Comparing methods with experiment: volume

Ca2V(PO4)(P2O7) (P21/c)
- measured: 11.74 Å³/atom (296 K, diffraction)
- calculated, r2SCAN+U: 11.77 Å³/atom

dehydrated natrolite (Na2Al2Si3O10) (C2)
- measured: 12.96 Å³/atom (diffraction)
- calculated, r²SCAN: 12.48 Å³/atom

α-BiI
- measured: 39.31 Å³/atom (diffraction)
- calculated, HSE06+D3: 37.54 Å³/atom
- calculated, LDA: 37.92 Å³/atom
- calculated, PBE+D3(BJ): 39.1 Å³/atom

K3SnTe3 (P21/c)
- measured: 40.08 Å³/atom (diffraction)
- calculated, r2SCAN+rVV10: 39.53 Å³/atom

AlPO4 (P-43n)
- measured: 20.21 Å³/atom (20 K, diffraction)
- measured: 20.62 Å³/atom (295 K, diffraction)
- calculated, r²SCAN: 19.39 Å³/atom
- calculated, r2SCAN+rVV10: 18.96 Å³/atom

C8H18Cl4Si2 (P-1)
- measured: 11.92 Å³/atom (150 K, diffraction)
- calculated, r2SCAN+rVV10: 11.24 Å³/atom

BiCdO2Cl (P21/m)
- measured: 18.65 Å³/atom (293 K, diffraction)
- calculated, PBE: 20.85 Å³/atom
- calculated, PBE0: 19.46 Å³/atom
- calculated, HSE06: 19.57 Å³/atom

Li2BaMg2Si2 (R-3m)
- measured: 22.52 Å³/atom (293 K, diffraction)
- calculated, LDA: 21.27 Å³/atom
- calculated, PBE: 22.52 Å³/atom
- calculated, PBEsol: 21.91 Å³/atom

FeO(OH) (Pnma)
- measured: 8.63 Å³/atom (273 K, diffraction)
- calculated, r2SCAN+U: 10.26 Å³/atom

C4H8Br2CdO4Pb2 (P-1)
- measured: 14.27 Å³/atom (293 K, diffraction)
- calculated, r2SCAN+rVV10: 13.67 Å³/atom

Hg2Cr2O8·H2O (C2/c)
- measured: 13.02 Å³/atom (diffraction)
- calculated, r2SCAN+rVV10: 12.55 Å³/atom

Sr3Au2 (R-3)
- measured: 32.59 Å³/atom (diffraction)
- calculated, PBEsol: 31.75 Å³/atom
- calculated, PBE: 33.87 Å³/atom
- calculated, r²SCAN: 33.27 Å³/atom